Task: estimate the HSE06 hybrid DFT result for C3 Si2 (I-4m2) ([001] axis strained uniaxially by +2.4%).
Answer: calculated band gap 1.90 eV

Task: estimate the DFT (PBE) result for O5 Sr2 W1 (C2/m).
Answer: calculated band gap 2.84 eV
In the lab, O5 Sr2 W1 (Pna21) shows a band gap of 4.0 eV (powder, UV-vis diffuse reflectance).